Computed values

Compound & Symmetry & Case & Method & Remark & Result & observed \\
\hline
InGaSeTe & R3m, No. 160 & - & r2SCAN+D3(BJ) & - & calculated HOMO-LUMO gap 0.193 eV & - \\
MnCoSb$_4$ & P2/m, No. 10 & (110) slab, d$_{slab}$ = 8.6 Å & PBEsol & - & density of electronic states g(E) within roughly 0.2 eV on either side of the Fermi level 0.618 states/eV per atom; spin polarization around the Fermi energy -8.43 %; largest on-site spin moment 2.866 Bohr magnetons & - \\
theta-Al$_2$O$_3$ & - & Va$_{Al}$[0] (6-fold site), supercell of 30 atoms & PBE0 & - & calculated largest spacing between adjacent energy levels near the Fermi level 4.966 eV; calculated HOMO-LUMO gap 1.412 eV; total spin moment m$_s$ of the cell 3 Bohr magnetons; largest on-site spin moment 0.640 Bohr magnetons & undoped Al2O3 (θ, C2/m): band gap = 7.4 eV \\
HfMoN$_2$ & P$\bar{6}$m2, No. 187 & (11$\bar{2}$0) slab, d$_{slab}$ = 5.9 Å & PBE & - & work function Φ 3.94 eV & - \\
Ta$_2$NbGe$_6$ & C222, No. 21 & - & r2SCAN & - & formation energy -0.24 eV/atom & - \\
Cu$_2$GaAlO$_4$ & P$\bar{3}$m1, No. 164 & (11$\bar{2}$0) slab, d$_{slab}$ = 4.4 Å & MACE-MPA-0 (machine-learned potential) & - & surface energy γ 1.14 J/m^2 & - \\
Cs$_2$SnGeBrCl$_5$ & Pmmm, No. 47 & - & PET-OMat-S (machine-learned potential) & doubtful: the cell and its end members may not have kept one structure & energy of mixing ΔE$_{mix}$ (reference states: Cs$_2$SnGeBr$_6$ and Cs$_2$SnGeCl$_6$, both in space group P4/mmm) -2.029 meV atom⁻¹ & - \\
NaNbSeS & P$\bar{6}$m2, No. 187 & (11$\bar{2}$0) slab, d$_{slab}$ = 8.5 Å & HSEsol & - & IP 4.05 eV & - \\
Nb2CN & P-6m2 & (11-20) surface, 6.0 Å film & PBEsol & - & work function Φ 4.02 eV & - \\
KLaFeTaO$_6$ & P4mm, No. 99 & N$_{O}$ (site 1 of 4), 16.7% N doping & HSE03 & not the ground state & total spin moment m$_s$ of the cell 4.003 Bohr magnetons; largest on-site spin moment 3.453 Bohr magnetons & - \\
LuRu$_2$Si$_2$ & I4/mmm, No. 139 & (100) slab, d$_{slab}$ = 4.2 Å & r2SCAN & - & density of electronic states g(E) within roughly 0.2 eV on either side of the Fermi level 0.951 states/eV per atom & - \\
NbWS4 & Cm & sheet, 2 layers & optB86b-vdW & - & work function Φ 6.08 eV & - \\
O'3-NaNiO$_2$ & - & - & RPBE & - & density of electronic states g(E) within roughly 0.4 eV on either side of the Fermi level 0.269 states/eV per atom; spin polarization around the Fermi energy 81.30 %; largest on-site spin moment 0.743 Bohr magnetons & ordered moment = 1 μB (monoclinic Jahn-Teller distorted layered structure, powder, for Ni, neutron diffraction) \\
MgScAlO$_4$ & R3m, No. 160 & (11$\bar{2}$0) slab, d$_{slab}$ = 4.9 Å & revPBE & doubtful: it includes the strain energy of another functional's geometry & surface energy γ 1.28 J/m^2 & - \\
ZrSiO4 & I41/amd & (110) surface, 4.6 Å film & HSE06@PBE & - & IP 9.03 eV & - \\
TaMoS$_2$Te$_2$ & P3m1, No. 156 & P$_{S}$ (next to 3 Mo), site fraction 1/8 & PBE+D3(BJ) & doubtful: the cells may differ in a second way, such as a distortion that only some of them made, so their differences needn't come from the stated change & unit-cell parameter a 3.404 Å; unit-cell parameter c 12.69 Å; relative change in mean atomic volume 0.057 % & - \\
Nb$_2$C & P$\bar{3}$m1, No. 164 & (10$\bar{1}$0) slab, d$_{slab}$ = 8.1 Å & PBEsol & - & average nearest-neighbor distance ⟨d$_{NN}$⟩ 2.136 Å; height difference between the highest and lowest nuclei in the film 6.673 Å; smallest interatomic separation 2.087 Å & - \\
Ge$_5$Si & Imm2, No. 44 & (010) slab, H-terminated 6.1 Å slab & optB88-vdW & - & CBM depth below vacuum 3.63 eV & - \\
α-Ga2O3 & R-3c & - & PBEsol & - & unit-cell parameter a 4.998 Å; unit-cell parameter c 13.44 Å & a = 4.98, c = 13.43 Å (α) \\
TaIrS$_4$ & Pmn2$_1$, No. 31 & - & PBE0@PBE & doubtful: the step to a band edge, which was taken from another method's bands, may not hold here & calculated min. direct gap 1.763 eV & - \\
Al2GeI2 & - & sheet & PBE & - & work function Φ 4.62 eV & - \\
Cd$_2$SSe & R$\bar{3}$m, No. 166 & (11$\bar{2}$0) slab, d$_{slab}$ = 7.9 Å & PBEsol & - & CBM depth below vacuum 5.06 eV & - \\
CaCd$_2$As$_2$ & P$\bar{3}$m1, No. 164 & (11$\bar{2}$0) slab, d$_{slab}$ = 6.7 Å & PET-MAD-S 1.6 (machine-learned potential) & - & surface energy γ 0.78 J/m^2 & - \\
RuCoNiPdSi$_8$ & R3m, No. 160 & - & PET-OMat-S (machine-learned potential) & doubtful: the cell and its end members may not have kept one structure & energy of mixing ΔE$_{mix}$ (reference states: RuCoNi$_2$Si$_8$ and RuCoPd$_2$Si$_8$, both in space group R$\bar{3}$m) 3.081 meV atom⁻¹ & - \\
RuS$_2$ & Pnnm, No. 58 & (001) slab, d$_{slab}$ = 19.8 Å & PBE+rVV10L & - & CBM depth below vacuum 4.83 eV & - \\
InGaTe2 & P2/m & - & PBEsol & - & density of electronic states g(E) within roughly 0.4 eV on either side of the Fermi level 0.442 states/eV per atom & - \\
Hf$_2$NbN$_3$ & Immm, No. 71 & (001) slab, d$_{slab}$ = 4.7 Å & PBEsol & - & calculated band gap 0.00 eV & - \\
wurtzite GaP & P6$_3$mc, No. 186 & H$_{i}$[0], Ga-rich environment, 36 atoms per supercell & PBE & doubtful: it includes the strain energy of another functional's geometry & E$_{form}$ 2.24 eV & - \\
PtCoO$_2$ & R$\bar{3}$m, No. 166 & - & r2SCAN & - & density of electronic states g(E) within roughly 0.4 eV on either side of the Fermi level 0.176 states/eV per atom & - \\
Ni3In2Sb2 & Cm & (010) surface, 10.2 Å film & r2SCAN & doubtful: it includes the strain energy of another functional's geometry & surface energy γ 1.07 J/m^2 & - \\
K$_2$NiO$_2$ & I4/mmm, No. 139 & P$_{O}$, -1% (001) epitaxial strain, dopant fraction 1/10 & PW91 & doubtful: it includes the strain energy of another functional's geometry & substitution energy E$_{sub}$ 4.29 eV & - \\
beta-GaS & - & nanosheet, 4 monolayers & HSE06 & - & CBM depth below vacuum 3.74 eV & - \\